Computed values

- C8H32B6CrO2 in P21/c, at 1.5 GPa: HSE06 (remark: not the ground state; doubtful: the cells may be in different spin or electronic states, so their differences needn't come from the stated change) theoretical band gap 3.50 eV
- Sc₃PtNi₂ in P4/mmm: HSE06 E_form -0.80 eV/atom
- ordered Al₀.₅Ga₀.₅N in P3m1, ordered P3m1 structure with 25% unlike-atom pairs: PBEsol atomic volume 10.9 Å³ per atom
- Ca₄As₂BrI in R3̄m: PBEsol stiffness matrix element C13 19.68 GPa, stiffness matrix element C33 50.97 GPa, stiffness matrix element C44 19.13 GPa, Poisson's ratio νH in the Hill approximation 0.246, longitudinal sound velocity vl (polycrystalline) 4.079 km s⁻¹, transverse acoustic velocity vT in polycrystalline form 2.367 km s⁻¹
- 1T-niobium diselenide: GFN1-xTB (tight binding) atomic volume 17.3 Å³ per atom [observed: NbSe2 (P-6m2): volume 22.24 Å³/atom (diffraction)]
- BaLaTe₂F in P4/nmm: PET-MAD-S 1.6+D3(BJ) (machine-learned potential) stiffness matrix element C44 19.83 GPa, Poisson's ratio νH in the Hill approximation 0.258, longitudinal sound velocity vl (polycrystalline) 3.591 km s⁻¹, transverse acoustic velocity vT in polycrystalline form 2.052 km s⁻¹, θD from elastic constants 212.5 K
- CsNa₂As in Pmmn: HSE06 theoretical band gap 0.71 eV
- Mg2C in Fm-3m: vdW-DF-cx theoretical minimum direct band gap 1.205 eV
- CeCu₂Sn₂ in I4/mmm: PBEsol calculated density 8.174 g/cm^3, nearest-neighbor distance averaged over all atoms 2.711 Å, unit-cell parameter a 4.356 Å, c lattice constant 10.80 Å, mean Sn-site bond distance (CN = 5) 2.590 Å
- Li₂HgSnS₂Te₂ in Ama2: r2SCAN calculated density 4.824 g/cm^3, nearest-neighbor distance averaged over all atoms 2.549 Å, unit-cell parameter a 8.508 Å, unit-cell edge length b 8.667 Å, c lattice constant 12.19 Å
- Hf₂GaC in R3m, P = 4 GPa: r2SCAN average vF 6.370 10⁵ m/s
- BaBiO₃ (barium bismuthate) in Pm3̄m, P = 2 GPa: OFR2 atomic volume 16.3 Å³ per atom [observed: BaBiO3 (C2/m) at ambient pressure: volume 16.51 Å³/atom (diffraction)]
- TiRhCoPb in R3m: PBEsol largest single-site spin moment (m_max) 1.208 Bohr magnetons
- Sr₂SiS₄ in P2₁/m: r2SCAN (remark: doubtful) hole effective mass (harmonic mean over directions) 0.950 m0
- L10 PtV, keeping the PtMn lattice: PBEsol N(E) within ~0.4 eV of EF 0.976 states/eV per atom
- Zr₂CoGe in P2₁/m, +1% isotropic strain within the (010) plane: r2SCAN N(E) within ~0.2 eV of EF 0.919 states/eV per atom, strain energy Es 1.823 meV per atom, average in-plane stress (tensile positive) 1.639 GPa
- Co6PdGe4 in P3m1: SevenNet-0 (machine-learned potential) stiffness matrix element C44 26.30 GPa, Poisson's ratio νH in the Hill approximation 0.423, longitudinal sound velocity vl (polycrystalline) 4.163 km s⁻¹, transverse acoustic velocity vT in polycrystalline form 1.517 km s⁻¹, θD from elastic constants 215.9 K
- RbCuC₂ in P4₂/mmc: SevenNet-0 (machine-learned potential) stiffness matrix element C44 3.91 GPa, Poisson's ratio νH in the Hill approximation 0.284
- In₂Ga₂PSb₃ in P3m1: HSE12s atomic volume 29.6 Å³ per atom
- DyNb₂Al₄ in I4/mmm: MVS N(E) within ~0.2 eV of EF 0.585 states/eV per atom, spin polarization near EF -28.81 %, largest single-site spin moment (m_max) 5.093 Bohr magnetons
- ordered In₀.₅Al₀.₅Sb in R3m, +2% biaxial strain parallel to (0001), zero out-of-plane strain: PET-OMAD-S (machine-learned potential) strain energy Es 9.102 meV per atom, average in-plane stress (tensile positive) 2.113 GPa
- Au₃Sn in Fm3̄m: PBEsol E_form -0.04 eV/atom
- wolframite-type nickel molybdate, uniaxial strain ∥ [010]: -0.8%: r2SCAN largest single-site spin moment (m_max) 1.636 Bohr magnetons, strain energy Es 0.421 meV per atom, stress along the uniaxial loading direction (positive for tension) -1.419 GPa [observed: unstrained NiMoO4 (C2/m): ordered moment 1.45 μB (for Ni, 1.5 K, neutron powder diffraction)]
- ordered Sr₀.₇₅Ca₀.₂₅O in Pm3̄m: HSE06 theoretical minimum direct band gap 4.841 eV